First-principles data

When VSi [Cmmm] is calculated with GGA-PBEsol, the average DOS within approximately ±0.4 eV of the Fermi level is 0.735 states/eV per atom.
When Ag₃Cu₃Sn₂ [Pm] (under biaxial strain of -3% in the (001) plane) is calculated with PBE+D3(BJ), the theoretical band gap is 0.0 eV.
When HgBe₄SSe₄ [Imm2] is calculated with PBE+SOC (remark: doubtful: it includes the strain energy of another functional's geometry), the enthalpy of formation is -0.6 eV/atom.
When brizziite (NaSbO₃) is calculated with GGA-PBE, the theoretical direct band gap is 2.317 eV. In the lab, NaSbO3 (R-3) shows a band gap of 3.6 eV (ilmenite).
We ran SevenNet-0+D3(BJ) (machine-learned potential) on CaSrTi₂O₆ [P4/mmm] and found that its volume is 12 Å^3/atom.
We ran r²SCAN on HfCo₅NiGe₆ [Cmm2] (under an applied pressure of 10 GPa) and found that its maximum distance from Hf to its first-shell neighbors is 3.129 Å.
When Ba₂BiTaS₆ [Fm-3m] (under an applied pressure of 4 GPa) is calculated with PET-OMat-S (machine-learned potential), the volume is 26 Å^3/atom.
When CrAl₃ [Pm-3m] is calculated with GGA-PBE, the magnetic moment per atom is 0.7 Bohr magnetons per atom.
We ran DFT-LDA on hexagonal Na₃Sb [P6₃/mmc] and found that its volume is 27 Å^3/atom. When Na3Sb (P63/mmc) is measured, the volume is 29.48 Å³/atom (diffraction).
When lonsdaleite (C) [P63/mmc] is calculated with GGA-PBEsol, the elastic stiffness c33 is 1337 GPa and the elastic stiffness c44 is 461.9 GPa.
We ran RPBE+SOC on PtAuSnGe₇ [P1] and found that its theoretical band gap is 0.0 eV.
We ran GGA-PBEsol on Hf2N2S [P63/mmc] (-3% biaxial strain in the (0001) plane) and found that its strain perpendicular to the (0001) plane is 2.380 %.
When FeGa₂ [P4/mmm] is calculated with r²SCAN (remark: doubtful: it includes the strain energy of another functional's geometry), the enthalpy of formation is -0.1 eV/atom.
When Bi-V is calculated with DFT-LDA, the average DOS within approximately ±0.2 eV of the Fermi level is 0.631 states/eV per atom and the mean carrier speed at the Fermi energy is 13.99 10⁵ m/s.
When CuFeSeTe [Pmm2] (at the lattice parameters of MnFeSeTe) is calculated with r²SCAN+rVV10, the magnetic moment per atom is 0.9 Bohr magnetons per atom.
We ran GGA-PBE on AlCu [P-1] and found that its volume is 14 Å^3/atom. Experimentally, AlCu (C2/m) has a volume of 14.03 Å³/atom (diffraction).
When ZrSi₄C₅ [R3m] is calculated with PET-OMat-S (machine-learned potential), the volume is 12 Å^3/atom.
We ran SevenNet-0 (machine-learned potential) on MgCdSnGeO₆ [R3] and found that its enthalpy of formation is -1.7 eV/atom.
We ran PET-OMat-S (machine-learned potential) on AlGa₃N₂P₂ [P3m1] (under biaxial strain of +2.4% in the (0001) plane) and found that its total energy per atom referenced to zero strain is 11.09 meV atom⁻¹ and its average in-plane stress (tensile positive) is 4.475 GPa.
We ran GGA-PBE on PbGe₂Se₃ [P-3m1] (under biaxial strain of +1.6% in the (0001) plane) and found that its volume is 25 Å^3/atom.
When Pb₂NbSnS₆ [P4/mmm] is calculated with vdW-DF-C09, the average DOS within approximately ±0.2 eV of the Fermi level is 0.205 states/eV per atom.
We ran GGA-PBEsol on Mg4ZnO5 [I4/m] (remark: doubtful) and found that its orientationally averaged effective hole mass (harmonic average) is 2.502 m0.
When ordered Hg₀.₅Zn₀.₅Se [R3m] (under biaxial strain of -2% in the (0001) plane) is calculated with PET-OMat-S (machine-learned potential), the volume is 26 Å^3/atom.
When ordered Sn₀.₅Si₀.₅O₂ [Cmmm] (+1.5% biaxial strain in (001), no Poisson relaxation) is calculated with GGA-PBEsol, the total energy per atom referenced to zero strain is 6.418 meV atom⁻¹ and the average in-plane stress (tensile positive) is 7.153 GPa.
We ran LDA+SOC on NaInBr₄ [P3m1] (remark: doubtful: the gap is so narrow that the bands may be crossed or inverted) and found that its theoretical direct band gap is 0.118 eV.
We ran SevenNet-0 (machine-learned potential) on ordered Sn₀.₅Ge₀.₅O₂ [Cmmm] (shear strain of +2.25% between the [010] and [001] directions) (remark: without LO-TO splitting) and found that its highest optical phonon frequency at Γ is 757 cm-1.
When MnBi [P6₃/mmc] (+2.4% biaxial strain in (0001), no Poisson relaxation) is calculated with SevenNet-l3i5 (machine-learned potential), the total energy per atom referenced to zero strain is 8.696 meV atom⁻¹ and the average in-plane stress (tensile positive) is 2.408 GPa.
When ordered W₀.₇₅Mo₀.₂₅Te₂ [Pm] (under biaxial strain of +2% in the (001) plane) is calculated with PBE+D3(BJ), the average DOS within approximately ±0.4 eV of the Fermi level is 0.334 states/eV per atom, the total energy per atom referenced to zero strain is 9.292 meV atom⁻¹ and the average in-plane stress (tensile positive) is 3.127 GPa.
When Pt₃Cd₃In₂ [Pmm2] is calculated with PET-OMAD-S (machine-learned potential), the volume is 18 Å^3/atom.
When LiAgCl₂ [Pmn2₁] is calculated with GGA-PBE, the lowest ω_opt(Γ) (< 0 if imaginary) is 24.19 cm-1, the orientationally averaged electronic relative permittivity εr,∞ is 3.068 and the n∞ (orientational average) is 1.752.
We ran PBE+D3(BJ) on Mo3ReS8 [P-6m2] (+2% biaxial strain in the (0001) plane, other dimensions held) (remark: doubtful) and found that its average DOS within approximately ±0.4 eV of the Fermi level is 0.269 states/eV per atom, its spin polarisation in the vicinity of the Fermi level is 18.92 % and its maximum local spin moment is 0.425 μ_B.
When LiInO₂ [R-3m] (uniaxial [0001] strain of +1.5%) is calculated with GGA-PBEsol, the average strain perpendicular to the loading direction is -0.183 %.